Calculated properties

ordered KCl0.5Br0.5 [R-3m]
functional: DFT-PBEsol
static permittivity: 5.3

Ba2AlTaO6 [P4/mmm], -2% biaxial strain in the (001) plane
functional: RPBE
calculated band gap: 0.94 eV

TlInS2 [R-3m]
functional: MACE-MPA-0 (machine-learned potential)
volume: 24.8 Å³/atom
experiment: volume 23.39 Å³/atom (diffraction)

NdB6 [Pm-3m]
functional: DFT-PBEsol
density: 5.017 g/cm³
mean distance to the nearest neighbour: 1.835 Å
lattice constant a: 4.106 Å
mean distance from the Nd site to its 24 nearest neighbours: 3.016 Å
experiment: density 4.93 g/cm³, a = 4.126 Å (260 K, X-ray diffraction)

CuAu-type Ga0.5In0.5P
functional: DFT-PBE
shear modulus (Hill average): 39.04 GPa
Young's modulus (Hill average): 97.98 GPa
elastic constant C11: 125.2 GPa
elastic constant C12: 24.40 GPa
elastic constant C13: 48.89 GPa

WZ InAs
functional: r2SCAN+rVV10
elastic constant C33: 117.2 GPa
elastic constant C44: 22.89 GPa
Poisson's ratio (Hill average): 0.296
Vickers hardness (empirical estimate): 4.245 GPa
longitudinal speed of sound in a polycrystal: 4.171 km/s
transverse speed of sound in a polycrystal: 2.243 km/s
experiment: InAs (F-43m): Poisson's ratio 0.28 (polycrystal), Knoop hardness 381 kgf/mm² (300 K), longitudinal speed of sound 4.35 km/s, transverse speed of sound 2.35 km/s

CO2 [P6222]
functional: HSE06@PBE
calculated band gap: 8.64 eV

cubic CsPbBr3 [Pm-3m], -0.8% uniaxial strain along [111]
functional: PBE+D3(BJ)
volume: 42.1 Å³/atom
experiment: unstrained CsPbBr3 (Pm-3m): volume 40.45 Å³/atom (diffraction)